First-principles data

We ran SG4 on tetragonal NiCu3Al (space group I4mm) and found that its N(E) within ~0.2 eV of EF is 0.440 states/eV per atom.
We ran mBEEF on BaMn2F6 (space group P-31m) (spins parallel) and found that its maximum local spin moment is 4.642 Bohr magnetons.
As measured, unstrained MnGa4 (Im-3m) has a band gap of 0 eV (a metal, no gap). When cubic MnGa4 (space group Im-3m) (+1.5% shear strain between [110] and [001]) is calculated with r2SCAN+rVV10 (remark: not the ground state), the calculated band-gap energy is 0.00 eV.
We ran PET-OMat-S (machine-learned potential) on Ru7Ir3 (space group P-6m2) and found that its elastic stiffness coefficient c44 is 141.3 GPa, its Poisson's ratio νH in the Hill approximation is 0.270, its speed of sound (longitudinal, polycrystalline) is 5.953 km s⁻¹, its transverse wave speed cT in a polycrystalline solid is 3.342 km s⁻¹ and its Debye characteristic temperature from elastic data is 459.6 K.
When rhombohedral Hg5Mg2Te7 (space group R-3m) is calculated with DFT-PBEsol (remark: doubtful: the average over energy may be far from the value at the Fermi level itself, and can even change the other way), the N(E) within ~0.4 eV of EF is 0.433 states/eV per atom.
We ran DFT-r2SCAN on trigonal Y2Pt4PbGa (space group P-3m1) and found that its cell volume per atom is 20.0 A^3/atom.
When tetragonal TaPt6Ge (space group P4/mmm) is calculated with DFT-HSE06, the calculated band-gap energy is 0.00 eV.
We ran DFT-HSE06 on cubic tricopper silicide (space group Fm-3m) and found that its bulk modulus is 139 GPa.
We ran MACE-MPA-0 (machine-learned potential) on rhombohedral Al8As3Sb5 (space group R3m) and found that its lowest optical phonon frequency at Γ (imaginary shown as negative) is 26.45 cm⁻¹.
When unstrained CoPd (Fm-3m) is measured, the saturation moment per atom is 1.16 μB (extrapolated to 0 K and infinite field, magnetic induction). When CoPd (space group Pmma) (+3% biaxial strain in the (001) plane) is calculated with DFT (LDA), the magnetic moment is 1.10 Bohr magnetons per atom.
When orthorhombic Sc6NiZn5 (space group Immm) is calculated with DFT-PBEsol, the N(E) within ~0.4 eV of EF is 0.803 states/eV per atom.
When tetragonal Cs2InF5 (space group P4/mmm) (-0.75% biaxial strain in the (001) plane) is calculated with DFT-r2SCAN, the calculated band-gap energy is 5.87 eV.
When tetragonal Nb4CrMoB4 (space group P4/m) is calculated with PET-OMat-S (machine-learned potential), the G_VRH is 175.2 GPa, the Young's modulus E in the Hill approximation is 426.8 GPa, the elastic stiffness coefficient c11 is 490.1 GPa, the elastic stiffness coefficient c12 is 123.1 GPa, the elastic stiffness coefficient c13 is 152.6 GPa and the elastic stiffness coefficient c33 is 432.7 GPa.
When tetragonal Rb2KNbO4 (space group I-42m) is calculated with PBE0, the calculated minimum direct band gap is 5.568 eV.
We ran DFT-HSE06 on monoclinic Ag3P11 (space group Cm) (+2% biaxial strain in the (100) plane) and found that its calculated band-gap energy is 1.59 eV.
When monoclinic Ba2Sr4N3H3 (space group C2/m) (+1% biaxial strain in the (010) plane) is calculated with DFT-PBEsol (remark: doubtful), the orientationally averaged effective hole mass (harmonic average) is 1.576 m_0.